DFT results

| formula | symmetry | system | functional | mean atomic volume [A^3/atom] | observed |
|---|---|---|---|---|---|
| Mn4Ni3Cu3Si2 | No. 187 | - | DFT (r2SCAN) | 12.4 | - |
| KAlO2 | P41212 | - | DFT (r2SCAN) | 14.6 | KAlO2 (Pbca): volume 14.35 Å³/atom (300 K, diffraction) |
| NaCo3F8 | No. 2 | - | r2SCAN+U | 12.0 | - |
| (H3O)Cs2(HSO4)(SO4)·H2O | No. 1 | - | DFT (r2SCAN) | 17.5 | - |
| LuAcS3 | Cmcm | - | DFT (r2SCAN) | 24.8 | - |
| K3AuZn2As3 | No. 189 | - | DFT (PBE) | 28.0 | - |
| Ba3PtSn | No. 62 | - | DFT (r2SCAN) | 42.0 | - |
| BaBr6 | No. 140 | - | DFT (r2SCAN) | 37.9 | - |
| MgSO4 | Cmcm | - | hybrid DFT (HSE06) | 12.2 | volume 11.03 Å³/atom (300 K, diffraction) |
| NaCl3 | No. 205 | - | DFT (r2SCAN) | 24.8 | - |
| AcCl3 | No. 176 | - | DFT (r2SCAN) | 29.4 | volume 28.74 Å³/atom (diffraction) |
| CuCo2Mn3O8 | No. 2 | - | DFT (r2SCAN) | 10.3 | - |
| Na3LuSb2 | No. 137 | - | DFT (r2SCAN) | 31.3 | - |
| Zn2NBr | No. 62 | - | DFT (PBE) | 18.7 | - |
| Li4HgAs2Se8 | No. 81 | - | DFT (r2SCAN) | 24.9 | - |
| LaVO4 | P4/nbm | no spin | DFT (PBE) | 13.6 | LaVO4 (P21/c): volume 13.90 Å³/atom (293 K, diffraction) |
| Rb2HgSnTe4 | No. 121 | - | HSEsol | 35.5 | volume 35.31 Å³/atom (100 K, diffraction) |
| Ce3Co11B4 | No. 191 | - | DFT (PBE) | 11.9 | volume 12.15 Å³/atom (diffraction) |
| AgCrF3 | C2/c | - | r2SCAN+U | 13.4 | - |
| ScInZr2S6 | No. 193 | - | r2SCAN+rVV10 | 26.4 | - |
| RbNiMn2O6 | No. 8 | - | DFT (r2SCAN) | 14.2 | - |
| HfZrCo6B4 | P6/mmm | - | DFT (PBE) | 10.3 | - |
| Ti2Mn2BeSi | No. 12 | - | DFT (r2SCAN) | 13.1 | - |
| CaF2·5H2O | P1 | - | r2SCAN+D3 | 8.7 | - |